DFT results

DFT (PBE) predicts that magnesium germanium nitride in #156 (uniaxial [0001] strain of +0.8%) (remark: doubtful) has a shortest distance from Ge to its first shell of neighbours of 1.788 Å and a longest distance from Ge to its first shell of neighbours of 1.788 Å.

DFT (PBEsol) predicts that a sheet of Mo2NbS5Se has a calculated band gap of 0.00 eV.

PET-OMat-S (machine-learned potential) gives ordered Mg0.5Zn0.5O in #6 a volume of 9.9 Å³/atom.

GW (G₀W₀@PBE) gives cubic BZO (+0.8% (110) biaxial strain) a calculated smallest direct gap of 4.672 eV. Experimentally, unstrained BaZrO3 (cubic perovskite, Pm-3m) has a smallest direct gap of 5.3 eV (Gamma-Gamma).

DFT (PBE) predicts that Al3As2Bi in #156 has a lowest optical phonon at the zone centre (negative if imaginary) of 42.71 cm⁻¹.

DFT-LDA gives CrB-type ZrAl in Cmcm a density of states within about 0.2 eV of the Fermi level of 0.727 states/eV per atom and a mean Fermi velocity of 3.806 10⁵ m/s.

DFT (PBE) predicts that Tl5RbCl5Br in #47 (-2.4% (001) biaxial strain) has a mean electron effective mass of 0.37 m_e.

PET-OMAD-S (machine-learned potential) predicts that diamond (carbon) (at p = 2 GPa) has a volume of 5.6 Å³/atom. When C (Fd-3m) at ambient pressure is measured, the volume is 5.67 Å³/atom (293 K, diffraction).

DFT (PBEsol) gives Pd2Mg3 in #164 (remark: without LO-TO splitting) a highest zone-center phonon frequency of 289 cm-1.

PET-MAD-S 1.6 (machine-learned potential) predicts that Zr2Al3C4 in P63/mmc (+4.5% shear strain between [0001] and [11-20]) has an energy relative to the unstrained cell of 12.31 meV/atom and a shear stress of 7.262 GPa.

SevenNet-0 (machine-learned potential) predicts that ordered Ga0.5Al0.5N in #123 (-0.8% (001) biaxial strain) has an energy relative to the unstrained cell of 0.848 meV/atom and a mean in-plane stress, positive in tension of -1.864 GPa.

rev-vdW-DF2 predicts that AuGaH4 in #65 (in the AuInH4 lattice) has a mean distance to the nearest neighbour of 1.608 Å and a mean distance from the Ga site to its 2 nearest neighbours of 1.545 Å.